Calculated properties

Formula & Symmetry & Case & Theory & Remark & Result & measured \\
\hline
cubic MgO$_2$ (magnesium peroxide) & Pa$\bar{3}$ & under biaxial strain of -1.5% in the (001) plane, other dimensions fixed & GLLB-SC & - & calculated smallest direct gap 6.929 eV & MgO2 (Pa-3): optical gap = 4.41 eV (nanostructure, UV-Vis absorption) \\
triclinic CdZrPbO$_5$ & P$\bar{1}$ & - & HISS+SOC & - & calculated smallest direct gap 3.600 eV & - \\
orthorhombic Sc$_3$AlN$_4$ & Cmmm & (001) in-plane biaxial strain of -1.5% & r²SCAN & - & calculated smallest direct gap 0.544 eV & - \\
tetragonal HgZn$_4$Te$_5$ & I$\bar{4}$m2 & at 4 GPa & HSE06 & - & calculated smallest direct gap 1.858 eV & - \\
hexagonal GaBNAs & P$\bar{6}$m2 & under biaxial strain of -3% in the (0001) plane, other dimensions fixed & HSE06+D3 & - & calculated smallest direct gap 0.594 eV; energy relative to the unstrained cell 55.32 meV/atom; mean in-plane stress, positive in tension -18.99 GPa & - \\
ScAsO4 & Cmmm & - & HSE06 & - & calculated smallest direct gap 2.702 eV & - \\
tetragonal LiLa$_2$AuO$_2$Te$_2$ & P$\bar{4}$m2 & - & PBEsol+D3 & - & calculated smallest direct gap 1.289 eV & - \\
NaCuSe & P-6m2 & - & vdW-DF & doubtful: the gap is so narrow that the bands may be crossed or inverted & calculated smallest direct gap 0.156 eV & - \\
hexagonal NaIrTe$_2$ & P6$_3$/mmc & - & PBEsol+SOC & doubtful: the gap is so narrow that the bands may be crossed or inverted & calculated smallest direct gap 0.406 eV & - \\
MgAgAs-type TiPtGe & - & (001) in-plane biaxial strain of -0.8% & RS-DDH & - & calculated smallest direct gap 2.165 eV & - \\
orthorhombic GaBNP & Pmc2$_1$ & - & evGW0@r²SCAN & - & calculated smallest direct gap 1.665 eV & - \\
monoclinic KLa$_2$NbO$_6$ & C2/m & (010) in-plane biaxial strain of -1.5% & evGW0@r²SCAN & - & calculated smallest direct gap 5.914 eV & - \\
AuCuInGaTe4 & I-4 & - & HSE06 & - & calculated smallest direct gap 0.704 eV; hole mass (harmonic mean over directions) 0.144 m_e & - \\
wurtzite MgTe & P63mc & - & GW (G0W0@HSE06) & - & calculated smallest direct gap 4.156 eV & band gap = 3.49 eV (β, wurtzite, direct) \\
orthorhombic InAlPAs & Pmm2 & - & LDA & - & calculated smallest direct gap 0.873 eV & - \\
TiSiO4 & I-4 & +1.5% biaxial strain in the (001) plane & GW (G0W0@HSE06) & - & calculated smallest direct gap 7.689 eV & - \\
orthorhombic Zn$_2$HfO$_4$ & Imma & - & HSE06 & - & calculated smallest direct gap 4.371 eV & - \\
Ba4SbCl5 & Immm & on the lattice of Ba4AsCl5 & HSE06 & - & calculated smallest direct gap 1.808 eV & - \\
SrThCl6 & R-3 & +0.75% shear strain between [11-20] and [0001] & RS-DDH & doubtful: the k-points may have missed a band edge, or a crossing of bands & calculated smallest direct gap 8.299 eV & - \\
rhombohedral CdGaPSe & R3m & - & WC & - & calculated smallest direct gap 0.503 eV & - \\
rhombohedral Li$_2$MgZnH$_6$ & R3 & at 12 GPa & GW (G0W0@PBE) & - & calculated smallest direct gap 5.061 eV & - \\
wurtzite cadmium selenide & - & (10$\bar{1}$0) in-plane biaxial strain of +1% & HSE06 & - & calculated smallest direct gap 1.454 eV; energy relative to the unstrained cell 1.300 meV/atom; mean in-plane stress, positive in tension 0.717 GPa & unstrained CdSe (hexagonal, P63mc): band gap = 1.7 eV \\
rhombohedral Al$_5$AsSb$_4$ & R3m & at 1.5 GPa & HSEsol & - & calculated smallest direct gap 1.199 eV & - \\
triclinic CuPbAsO$_4$ & P$\bar{1}$ & - & HSE06 & - & calculated smallest direct gap 3.423 eV & - \\